DFT results

We ran LAK on ordered PbS₀.₅Se₀.₅ in R3̄m (1.5 GPa) and found that its atomic volume is 28.8 A^3/atom.
When CoNiAl₂ in P4/mmm (8 GPa) is calculated with DFT-LDA, the density of states within about 0.2 eV of the Fermi energy is 0.518 states/eV per atom and the ⟨v_F⟩ is 4.095 10⁵ m/s.
We ran GGA-PBEsol on Ga₄Al₂P₅As in Cm ((001) plane strained biaxially by +1%) and found that its atomic volume is 20.9 A^3/atom.
When Hf2ZrSnO8 in Amm2 is calculated with GGA-PBE, the crystal density is 8.348 g cm⁻³, the nearest-neighbor distance averaged over all atoms is 2.053 angstrom, the unit-cell parameter a is 3.581 angstrom, the length of lattice vector b is 7.249 angstrom, the cell parameter along the c axis is 10.65 angstrom and the ⟨d_NN⟩ (Sn site, 8-fold coordination) is 2.269 angstrom.
We ran PET-OMat-S (machine-learned potential) on fcc Mo and found that its atomic volume is 16.0 A^3/atom. As measured, Mo (Im-3m) has a volume of 15.59 Å³/atom (diffraction).
When ordered Sn₀.₅Si₀.₅O₂ in F4̄3m is calculated with HSEsol, the calculated band gap E_g is 4.85 eV.
We ran GGA-PBEsol on InGaZnO4 in R3m (-3.6% uniaxial strain along [0001]) (remark: doubtful: the differences between the cells may be largely numerical noise or rounding) and found that its hole effective mass (harmonic mean over directions) is 1.062 mₑ.
When PbGe₉ in C2 is calculated with GGA-PBEsol, the atomic volume is 19.7 A^3/atom.
When SrAl₂ZrO₆ in R32 is calculated with SCAN, the m_e* is 1.44 mₑ.
We ran bond-order (force field) on Cd₃SeTe₂ in Imm2 ((001) plane strained biaxially by +2.25%) and found that its strain-induced change in total energy is 5.319 meV per atom and its mean in-plane stress σ_∥ (positive = tensile) is 1.186 GPa.
We ran GGA-PBE on GeSi2O6 in C2 (+2% uniaxial strain along [001], other dimensions held) and found that its strain-induced change in total energy is 1.571 meV per atom and its σ_uniaxial (tensile > 0) is 1.833 GPa.
We ran SevenNet-0 (machine-learned potential) on K₃Ag₃P₂ in Pmmm and found that its lowest ω_opt(Γ) (< 0 if imaginary) is -100.5 cm⁻¹.
We ran GGA-PBE on MnAs in P63/mmc (on the lattice of MnSb) and found that its calculated band gap E_g is 0.00 eV. When unstrained MnAs (P63/mmc) is measured, the band gap is 0 eV (metallic, no gap).
When antifluorite Mg₂Pb (1.5 GPa) is calculated with PBE+SOC, the atomic volume is 26.9 A^3/atom. Measurements on Mg2Pb (Fm-3m) at ambient pressure find a volume of 26.38 Å³/atom (293 K, diffraction).
We ran GGA-PBE on TaNbN2 in P3m1 and found that its density of states within about 0.2 eV of the Fermi energy is 0.248 states/eV per atom and its ⟨v_F⟩ is 3.326 10⁵ m/s.
When SnMoS₄ in P3m1 (8 GPa) is calculated with AM05, the density of states within about 0.2 eV of the Fermi energy is 0.180 states/eV per atom.